DFT results

DFT-PBE run on (11-20) ordered Ga0.5In0.5As0.5Sb0.5 surface in P3m1, 8.6 Å film finished: E_vac − E_VBM = 4.78 eV
PET-OMat-S (machine-learned potential) run on (100) IrLaGe3 surface in I4mm, 6.7 Å film finished: γ_surf = 0.93 J m-2
DFT-PBE run on Mg2WMoO8 in C2 (remark: doubtful) finished: hole eff. mass (directional harmonic avg.) = 1.440 m_0
SevenNet-l3i5 (machine-learned potential) run on melilite-type MgSr2Si2O7 finished: formation energy from the elements = -2.99 eV/atom; vs lab value: formation enthalpy -921.74 kcal/mol (298 K)
PET-MAD-S 1.6 (machine-learned potential) run on ZrHf2Se4Te2 in P3m1, P replacing Se (P_{Se}) (site 4 of 4), 1 in 16 (remark: doubtful: it includes the strain energy of another functional's geometry) finished: ΔE_sub = 1.86 eV
RPBE run on Fe, (001) film, about 7 Å thick, with Co for the outermost Fe finished: electron work function = 3.86 eV
DFT-PBE run on ordered Mg3Sb0.5P0.5As in Fmm2 (remark: doubtful: it includes the strain energy of another functional's geometry) finished: formation energy from the elements = -0.52 eV/atom
DFT-HSE06 run on ordered Ga0.5Al0.5N in Cm, neutral missing Al atom (V_{Al}) (site 3 of 3), 24-atom cell (remark: doubtful: the moment doesn't fit the electron count, so bands are partly filled on this k-mesh) finished: calculated width of the largest electronic gap close to E_F = 2.015 eV, calculated HOMO-LUMO energy gap ΔE_HL = 0.000 eV, total spin moment per cell = 1.999 μ_B, highest spin magnetic moment among all atomic sites = 0.531 μ_B
r2SCAN+rVV10 run on SnSb2Te4 in R-3m finished: formation energy from the elements = -0.18 eV/atom; vs lab value: formation enthalpy -143.6 kJ/mol (298 K, EMF measurements)
DFT-HSE06 run on KFeSe2 in C2/c, Cd substituting for Fe, 1 in 8 finished: calculated width of the largest electronic gap close to E_F = 1.414 eV, calculated HOMO-LUMO energy gap ΔE_HL = 0.166 eV, total spin moment per cell = 4 μ_B, highest spin magnetic moment among all atomic sites = 3.551 μ_B
RPBE run on H2CdO2, P substituting for O in a sheet, 25% P (remark: doubtful) finished: total spin moment per cell = 0.143 μ_B, highest spin magnetic moment among all atomic sites = 0.045 μ_B
DFT-PBE run on (110) GeSe2 surface in I-42d, 12.9 Å film finished: E_vac − E_VBM = 6.12 eV
WC run on InBP2 in R3m, (11-20) surface, 3.7 Å film finished: E_vac − E_CBM = 4.17 eV
PBE+D3(BJ) run on ordered MoSe1.5Te0.5 in P3m1, Cl replacing Se (Cl_{Se}) (site 1 of 6), 16.7% Cl finished: lattice constant a = 3.313 Å, lattice parameter c = 26.07 Å, mean dopant-site bond length (CN = 3) = 2.573 Å, change in cell volume per atom = -0.546 %
PET-MAD-S 1.6+D3(BJ) (machine-learned potential) run on NbO2 in I4_1/a finished: volume = 11.6 Å^3/atom
DFT (LDA) run on GeSi5 in Imm2 (remark: doubtful: it includes the strain energy of another functional's geometry) finished: formation energy from the elements = 0.01 eV/atom
DFT-r2SCAN run on ZrN, (10-10) film, about 8 Å thick, with Mo for the outermost Zr finished: average DOS within approximately ±0.2 eV of the Fermi level = 0.337 states/eV per atom, spin polarization near the Fermi level = 16.31 %, highest spin magnetic moment among all atomic sites = 0.594 μ_B
DFT (LDA) run on (11-20) ordered In0.5Al0.5Sb surface in R3m, 6.7 Å film (remark: doubtful: the gap is so narrow that the bands may be crossed or inverted) finished: calculated lowest direct bandgap = 0.267 eV
DFT-PBEsol run on ordered CdS0.75Te0.25 in R-3m, In replacing Cd (In_{Cd}) (next to 6 S), 1 in 16 finished: average DOS within approximately ±0.4 eV of the Fermi level = 0.132 states/eV per atom
DFT-PBE run on LaSr, thin film exposing the (11-20) face, about 8 Å thick, with Ba for the outermost Sr finished: average DOS within approximately ±0.2 eV of the Fermi level = 1.880 states/eV per atom
DFT-PBE run on KNaSbNbO6 in F-43m, neutral Na-on-Nb antisite (Na_{Nb}), 40-atom cell, from the pure elements finished: energy of formation = 11.88 eV
DFT-PBE run on Ni3SO6 in R3 finished: highest spin magnetic moment among all atomic sites = 1.389 μ_B
DFT-r2SCAN run on (110) cubic CdS surface in F-43m, 16.7 Å film finished: calculated E_g = 1.78 eV; vs lab value: bulk CdS (sphalerite, F-43m): band gap 2.42 eV (298 K)
DFT-PBE run on TaLiO3 in P4/mbm (remark: doubtful: it includes the strain energy of another functional's geometry) finished: formation energy from the elements = -2.71 eV/atom; vs lab value: TaLiO3 (rhombohedral, R3c): formation enthalpy -2.935 eV/atom (powder, 298 K, oxide melt solution calorimetry with thermochemical cycle)